Simulation summary

Formula; Symmetry; System; Method; Remark; Result; experiment
rhombohedral Li2NbBiO6(11-20); R-3; film thickness 7.9 Å; PBE; -; conduction band minimum below the vacuum level 6.09 eV; -
tetragonal WGeSi; I4mm; -; PBEsol; -; "N(E) within ~0.2 eV of E_F 0.162 states/eV per atom; average Fermi velocity 4.936 10⁵ m/s"; -
w-indium nitride; -; N_i[0] defect, supercell of 36 atoms; PBE; doubtful: the moment doesn't fit the electron count, so bands are partly filled on this k-mesh; "net spin magnetization integrated over the cell 1.549 μ_B; max. atomic spin moment m_s 0.444 μ_B"; -
rhombohedral Ga4C3; R-3m; C_i[0] defect, supercell of 28 atoms; PBE; -; max. displacement of host atoms 0.712 Å; -
rhombohedral SnSb2Te4; R-3m; two-dimensional structure, 1-layer slab; r2SCAN+rVV10; doubtful: it includes the strain energy of another functional's geometry; E_f -0.14 eV atom⁻¹; -
tetragonal rutile vanadium dioxide; -; -; BLYP; -; total magnetic moment per atom 0.33 μB/atom; -
diamond cubic Si; Fd-3m; (110) surface, 7.7 Å film, hydrogen-capped; PBEsol; -; conduction band minimum below the vacuum level 3.62 eV; -
orthorhombic Nb6AsP5(010); Imm2; film thickness 10.0 Å; PBEsol; -; "mean nearest-neighbour (NN) spacing 2.469 Å; film thickness (nucleus to nucleus) 8.374 Å; shortest interatomic distance d_min 2.367 Å"; -
L12 TiPd3; Pm-3m; (111) surface, 8.9 Å film; PBE; -; work function Φ 4.80 eV; -
hexagonal TaMoN2; P-6m2; v_Mo[0] defect, relative to the pure elements, supercell of 36 atoms; LDA; doubtful: it includes the strain energy of another functional's geometry; E_f -0.08 eV; -
wurtzite GaN; P63mc; -; PBEsol; -; "lattice parameter a 3.183 Å; lattice constant c 5.185 Å; ρ 6.114 g/cc; mean nearest-neighbour (NN) spacing 1.946 Å; average bond length from Ga to its 4 closest atoms 1.947 Å"; a = 3.19, c = 5.189 Å (wurtzite, 298 K), density 6.1 g/cm³ (wurtzite, 300 K)
trigonal MoCoGe; P31m; As_Ge defect (next to 3 Co and 6 Mo), substitution level 1/9; PBE; -; ΔE_sub -0.16 eV; -
2H-copper aluminum oxide; P63/mmc; Al_Cu[0] defect, supercell of 32 atoms; PBEsol; -; "mean outward displacement of first-shell atoms from the defect site 0.026 Å; max. displacement of host atoms 0.026 Å"; -
cubic Al3GaAs4; P-43m; Zn_Ga defect, substitution level 1/4; PBEsol; -; "lattice parameter a 5.673 Å; mean distance between the dopant and its 4 nearest neighbours 2.440 Å; relative change in volume per atom -0.198 %"; -
Cd3SSeTe; Imm2; (010) surface, 4.4 Å film; HSE06@PBE; -; calculated bandgap 2.35 eV; -
rhombohedral Ru4GeSi3; R3; Ge_Si[0] defect, relative to the pure elements, supercell of 32 atoms; r²SCAN; -; E_f 0.83 eV; -
orthorhombic Pt2GeSi; Pmc21; Fe_Pt defect (next to 4 Ge, 4 Pt and 2 Si), substitution level 1/16; PET-OMat-S (machine-learned potential); -; ΔE_sub 0.56 eV; -
rhombohedral indium oxide(0001); -; film thickness 4.9 Å; PBE+D3(BJ); -; calculated direct gap E_g,dir 1.167 eV; bulk In2O3 (cubic bixbyite, Ia-3): band gap 2.7 eV (single crystal, photoemission)
ZrN; P63/mmc; (10-10) surface, 5.5 Å film; PBEsol; -; work function Φ 3.48 eV; ZrN (Fm-3m): work function 3.9 eV
cubic sodium telluride(111); Fm-3m; film thickness 4.1 Å; LDA; -; "mean nearest-neighbour (NN) spacing 3.048 Å; film thickness (nucleus to nucleus) 1.857 Å; shortest interatomic distance d_min 3.048 Å"; -
monoclinic hafnium titanate; P21; v_O[0] defect (site 1 of 4), relative to the pure elements, supercell of 24 atoms; MACE-MPA-0 (machine-learned potential); -; E_f 4.84 eV; -
NaLiNb2O6; R3; neutral Na-on-Li antisite, 40-atom cell, from the pure elements; PBE; -; E_f 0.36 eV; -
Hf2TeSe3; P-3m1; -; PBE+D3(BJ); -; V/N 25.5 A^3/atom; -
SnGe2SeTe2; P3m1; -; PBE; -; lowest zone-center optical phonon frequency (negative if imaginary) 49.06 cm⁻¹; -